DFT-HSE06 run on orthorhombic lanthanum ferrite in Pnma (remark: in its own antiferromagnetic order) finished: net magnetization = 0.00 μB per atom [measured: saturation moment per atom = 0.0088 μB (orthorhombic perovskite, single crystal, in a saturating field, weak ferromagnetic moment of canted antiferromagnet, bulk)]
AM05 run on cubic Co2FeSi in Fm-3m finished: net magnetization = 1.30 μB per atom [measured: saturation moment per atom = 1.492 μB (L2_1 Heusler, 5 K, SQUID magnetometry)]